Calculated properties

With GGA-PBE, we obtain for orthorhombic LiHfZr<sub>2</sub> (Pmm2) (P = 3 GPa) a N(E) within ~0.2 eV of E<sub>F</sub> of 1.157 states/eV per atom.

With DFT-LDA, we obtain for Sn3Ge3N8 (P-6) an electron band mass of 0.16 m_e.

Calculations on trigonal MgZn<sub>5</sub>O<sub>6</sub> (P3m1) (uniaxially strained by -3% along [1-100]) with GGA-PBEsol yield a calculated direct band gap of 0.874 eV.

With RPBE, we obtain for wurtzite BP (P63mc) (-1% biaxial strain in the (0001) plane) a reciprocal of the direction-averaged inverse hole effective mass of 0.363 m_e.

Calculations on 3C-SiC (F-43m) (+1% biaxial strain in the (111) plane) with GGA-PBE yield a lowest q = 0 optical phonon frequency ν<sub>opt</sub> (minus sign if imaginary) of 756.1 cm-1, an average high-frequency dielectric constant of 7.035, a directionally averaged long-wavelength refractive index of 2.652 and an optical anisotropy Δn (n<sub>e</sub> − n<sub>o</sub>) of -0.019. In the lab, unstrained SiC (6-layer polytype, P63mc) shows a size of the birefringence of 0.043 (at 589 nm, Thibault's sodium-light value). In the lab, unstrained SiC (zincblende, F-43m) shows an electronic permittivity of 6.48. In the lab, unstrained SiC (β, F-43m) shows a refractive index of 2.6525 (at 589 nm).

Calculations on tetragonal SnAl<sub>2</sub>HfO<sub>6</sub> (P4/mmm) with HSE06@PBE yield a calculated direct band gap of 3.157 eV.

With GGA-PBE, we obtain for trigonal Sn<sub>2</sub>Si<sub>3</sub>Ge<sub>4</sub>C (P3m1) a cell length a of 3.954 angstrom, a c of 16.58 angstrom, a mass density of 4.617 g/cm³, an average nearest-neighbor distance of 2.360 angstrom, a smallest first-neighbour distance of tin of 2.567 angstrom and a largest Sn–ligand distance in the first coordination shell of 2.668 angstrom.

With SevenNet-l3i5 (machine-learned potential), we obtain for tetragonal Al<sub>2</sub>GaAs<sub>3</sub> (I-4m2) (ε<sub>biax</sub> = +3% in the (110) plane, all other strains zero) (remark: without LO-TO splitting) a top zone-centre optical mode of 345 cm-1.

Calculations on tetragonal Na<sub>3</sub>AsSe<sub>4</sub> (P-42<sub>1</sub>c) with PBE+D3(BJ) yield an electron band mass of 0.45 m_e.

Calculations on wurtzite aluminum nitride ([0001]–[1-100] shear strain: +1.5%) with GGA-PBEsol yield a total (electronic + ionic) dielectric constant of 8.6. Measurements on unstrained AlN (2H, P63mc) find a static permittivity of 8.5.

Calculations on tetragonal Cd<sub>2</sub>FeSiO<sub>5</sub> (P4/nmm) with PBE+U yield a total magnetic moment per atom of 0.44 Bohr magnetons per atom.

Calculations on orthorhombic Ba<sub>3</sub>Ti<sub>2</sub>SnO<sub>9</sub> (Pmm2) with vdW-DF2 yield an electron band mass of 0.64 m_e.

With r²SCAN+D3(BJ), we obtain for monoclinic In<sub>4</sub>Ga<sub>4</sub>SSe<sub>7</sub> (Pm) (uniaxially strained by -2.4% along [010]) an electron band mass of 0.16 m_e.

With GGA-PBE, we obtain for In5AlP6 (P3m1) a reciprocal of the direction-averaged inverse hole effective mass of 0.182 m_e.

Calculations on monoclinic KFeTe<sub>2</sub> (C2/c) (biaxially strained by +3% in the (010) plane) with HSE yield a calculated direct band gap of 1.557 eV and a max. atomic spin moment m<sub>s</sub> of 3.607 Bohr magnetons.

Calculations on trigonal titanium orthosilicate (P321) with r²SCAN yield an electron band mass of 2.44 m_e.